Simulation summary

cubic FeNaCs2Cl6, strained +1.5% in shear between [001] and [110] by HSE06 -> largest spin moment on one atom 4.197 μB, energy relative to the unstrained cell 0.236 meV/atom, shear stress 0.177 GPa [measured: unstrained FeNaCs2Cl6 (Fm-3m): ordered moment = 3.4 μB (for Fe, 1.5 K, neutron powder diffraction)]
MnS2 (R-3m) by HSE06 -> largest spin moment on one atom 3.385 μB [measured: MnS2 (Pa-3): ordered moment = 5 μB (for Mn, 4.2 K)]
R-phase FeBiO3, +1% equibiaxial strain in (10-10) by AM05 -> largest spin moment on one atom 3.652 μB [measured: unstrained FeBiO3 (rhombohedrally distorted perovskite, R3c): ordered moment = 4.11 μB (single crystal, for Fe)]
RuLaBa2O6 (P-1) by MS-B86bl (remark: not the ground state) -> largest spin moment on one atom 2.037 μB [measured: ordered moment = 1.96 μB (powder, for Ru, neutron diffraction)]